Formula & Method & V/N [Å³/atom] & observed \\
\hline
carobbiite (potassium fluoride) & PBE+D3(BJ) & 19.1 & volume = 19.11 Å³/atom (diffraction) \\